{"formula": "FePtNi₂", "sg": "I4̄m2, #119", "xc": "LDA", "magnetic moment [μB/atom]": 1.09}
{"formula": "SrMgBi", "sg": "I4/mmm, #139", "xc": "PBEsol", "formation energy [eV/atom]": -0.65}
{"formula": "ErIrGe₃", "sg": "I4mm, #107", "xc": "MACE-MPA-0 (machine-learned potential)", "formation energy [eV/atom]": -0.53}
{"formula": "SrCu₃Si", "sg": "P4/nmm, #129", "xc": "r2SCAN+SOC", "remark": "doubtful: it includes the strain energy of another functional's geometry", "formation energy [eV/atom]": -0.20}
{"formula": "Pt₂NiGa", "sg": "I4/mmm, #139", "xc": "HSE06", "magnetic moment [μB/atom]": 0.37}
{"formula": "NiMoAs2", "sg": "P63/mmc", "xc": "rSCAN", "remark": "doubtful: it includes the strain energy of another functional's geometry", "formation energy [eV/atom]": -0.33}
{"formula": "Gd₂VAsO₈", "sg": "I4̄m2, #119", "case": "(1+1) SL", "xc": "optB88-vdW+U+SOC", "remark": "doubtful", "hole mass (harmonic mean over directions) [m_e]": 4.107}
{"formula": "Hf₂SiGeO₈", "sg": "I4̄m2, #119", "case": "(1+1) SL", "xc": "PBEsol", "formation energy [eV/atom]": -3.01}
{"formula": "Li2Se2AsPS2", "sg": "Pm", "case": "1 + 1 superlattice", "xc": "PBEsol", "shear modulus (Hill average) [GPa]": 23.82, "Young's modulus (Hill average) [GPa]": 58.72, "Poisson's ratio (Hill average)": 0.233, "longitudinal speed of sound in a polycrystal [km/s]": 4.291, "transverse speed of sound in a polycrystal [km/s]": 2.532, "elastic Debye temperature [K]": 312.5}
{"formula": "SrIrRhB₂", "sg": "P2/c, #13", "case": "(2+2) SL", "xc": "r2SCAN", "volume [Å³/atom]": 15.3}
{"formula": "Ni₂PdPtSi₂", "sg": "P4mm, #99", "case": "(1+1) SL", "xc": "r2SCAN", "computed band gap [eV]": 0.00}
{"formula": "Y₂Hf₄C₃N₃", "sg": "P2/m, #10", "case": "(1+1) SL", "xc": "PBEsol", "volume [Å³/atom]": 12.7}
{"formula": "Ag₂SnAsS₄", "sg": "P1, #1", "xc": "PET-OMAD-S (machine-learned potential)", "bulk modulus [GPa]": 52}
{"formula": "CaIrO3-type MgGeO₃", "xc": "SCAN", "median energy of the optical transitions [eV]": 11.49}
{"formula": "Au₄TiCu", "sg": "Amm2, #38", "case": "(1+1) SL", "xc": "SevenNet-l3i5 (machine-learned potential)", "volume [Å³/atom]": 16.9}
{"formula": "α-Ti", "sg": "P63/mmc", "xc": "vdW-DF3-opt1", "volume [Å³/atom]": 16.7, "expt.": "volume 17.66 Å³/atom (diffraction)"}
{"formula": "Au8CuAgIn2", "sg": "Pmma", "case": "2 + 2 superlattice", "xc": "r2SCAN", "density [g/cm³]": 15.40, "mean distance to the nearest neighbour [Å]": 2.793, "lattice constant a [Å]": 9.059, "lattice constant b [Å]": 4.842, "lattice constant c [Å]": 9.719, "mean distance from Ag to its 10 nearest neighbours [Å]": 2.928}
{"formula": "Ti₄Ni₃Pt₃", "sg": "Amm2, #38", "case": "(1+1) SL", "xc": "MACE-MPA-0 (machine-learned potential)", "bulk modulus [GPa]": 150}
{"formula": "ZrTiO4", "sg": "Pmmm", "case": "1 + 1 superlattice", "xc": "DD-RSH-CAM+SOC", "computed band gap [eV]": 4.51, "expt.": "ZrTiO4 (alloy, Pbcn): band gap 3.65 eV (diffuse reflectance at room temperature)"}
{"formula": "Al₂Te₃", "sg": "I4₁md, #109", "xc": "MS1", "hole mass (harmonic mean over directions) [m_e]": 0.495}
{"formula": "Pt₂Al₃", "sg": "P3̄m1, #164", "xc": "r2SCAN", "density of states within about 0.4 eV of the Fermi level [states/eV per atom]": 0.172}
{"formula": "Nb2CoIrSi2", "sg": "P-4m2", "case": "1 + 1 superlattice", "xc": "r2SCAN", "elastic Debye temperature [K]": 458.0}
{"formula": "Zr4Ni", "sg": "I4/m", "xc": "MACE-MPA-0 (machine-learned potential)", "formation energy [eV/atom]": -0.14}
{"formula": "NbMoAs₂", "sg": "Pc, #7", "case": "(2+2) SL", "xc": "WC", "remark": "doubtful: it includes the strain energy of another functional's geometry", "formation energy [eV/atom]": -0.46}
{"formula": "A15 V₃Pt", "sg": "Pm3̄n, #223", "xc": "PBEsol", "volume [Å³/atom]": 13.4, "expt.": "volume 13.89 Å³/atom (diffraction)"}
{"formula": "CsGdSe₂", "sg": "R3̄m, #166", "xc": "MACE-MPA-0+D3(BJ) (machine-learned potential)", "volume [Å³/atom]": 32.6}
{"formula": "SrCuGaN", "sg": "P4/nmm", "xc": "TPSS", "density of states within about 0.4 eV of the Fermi level [states/eV per atom]": 0.316}
{"formula": "BaRh₃Pb₂", "sg": "P6/mmm, #191", "xc": "PET-OMat-S (machine-learned potential)", "formation energy [eV/atom]": -0.20}
{"formula": "InCrFBrCl", "sg": "Pmm2, #25", "case": "(2+2) SL", "xc": "PBEsol+DMFT", "largest lasting moment of a d shell in the paramagnet [μB]": 3.919, "largest instantaneous moment of a d shell [μB]": 3.954}
{"formula": "V₄C₂SnGe", "sg": "P6̄m2, #187", "case": "(1+1) SL", "xc": "PBEsol", "transverse speed of sound in a polycrystal [km/s]": 3.774, "elastic Debye temperature [K]": 541.4}
{"formula": "SrY₂Se₂S₂", "sg": "P2/m, #10", "case": "(3+3) SL", "xc": "PBEsol", "volume [Å³/atom]": 27.9}
{"formula": "TaAlSi", "sg": "P2₁/m, #11", "case": "(4+4) SL", "xc": "PET-OMat-S (machine-learned potential)", "bulk modulus [GPa]": 146}